Computed values

Formula & Symmetry & Functional & Remark & Mean atomic volume [Å3/atom] & expt. \\
\hline
orthorhombic Ba2InSbSe5 & Cmc21 & DFT (PBEsol) & - & 29.2 & volume 29.56 Å³/atom (153 K, diffraction) \\
kesterite-type copper zinc germanium sulfide & - & DFT (LDA) & - & 17.6 & - \\
α-tin monosulfide & Pnma & rVV10 & - & 25.9 & volume 24.19 Å³/atom (diffraction) \\
wolframite-type iron tungstate & - & PBE+U & - & 11.7 & volume 11.31 Å³/atom (diffraction) \\
C15 ScAl2 & Fd-3m & DFT (r2SCAN) & - & 18.0 & - \\
FeBr2 & P-3m1 & revPBE+D3 & D3 may have made this false & 23.8 & volume 25.63 Å³/atom (293 K, diffraction) \\
K2CuNbS4 & Fddd & vdW-DF-cx & - & 25.5 & volume 26.50 Å³/atom (diffraction) \\
tetragonal diiron arsenide & P4/nmm & PBEsol, at 300 K with vibrations, on the crystal relaxed again in that & - & 12.3 & volume 13.10 Å³/atom (diffraction) \\
YNiAl & P-62m & vdW-DF2 & - & 19.2 & - \\
Heusler Rh2MnSn & Fm-3m & OFR2 & - & 14.9 & volume 15.27 Å³/atom (diffraction) \\
β-manganese sulfide & F-43m & HSE06+D3 & - & 21.1 & volume 21.95 Å³/atom (diffraction) \\
α-tin selenide & - & PET-MAD (a learned potential that was trained on r²SCAN), at its own relaxed structure and not DFT's & - & 28.1 & SnSe (Fm-3m): volume 27.27 Å³/atom (diffraction) \\
tetragonal spinel zinc manganite & - & DFT (r2SCAN) & - & 10.8 & volume 10.80 Å³/atom (diffraction) \\
gamma′-Ni3Al & Pm-3m & DFT (r2SCAN) & - & 10.9 & - \\
monoclinic CaB3O3(OH)5·4H2O & P21/c & revPBE & it relaxed far from the starting structure & 9.5 & - \\
monoclinic barium orthotitanate & - & hybrid DFT (HSE06) & - & 17.8 & volume 17.61 Å³/atom (diffraction) \\
tetragonal CsAuBr3 perovskite & I4/mmm & hybrid DFT (HSE06) & - & 37.1 & - \\
zinc-blende boron antimonide & - & revPBE+D3 & - & 17.6 & - \\
cubic dysprosium oxide & Ia-3 & hybrid DFT (HSE06) & - & 14.9 & volume 15.01 Å³/atom (diffraction) \\
orthorhombic chromium hexacarbonyl & Pnma & HSEsol & - & 17.7 & volume 15.90 Å³/atom (diffraction) \\
cubic gadolinium nitride & Fm-3m & DFT (PBEsol) & - & 14.9 & volume 15.62 Å³/atom (diffraction) \\
LiTi2O4 spinel & - & vdW-DF3-opt2 & - & 10.5 & volume 10.55 Å³/atom (diffraction) \\
cotunnite-type lead bromide & Pnma & r²SCAN0 & - & 31.4 & volume 30.34 Å³/atom (diffraction) \\
yttrium aluminum garnet (YAG) & - & vdW-DF3-opt2 & - & 10.9 & volume 10.83 Å³/atom (diffraction) \\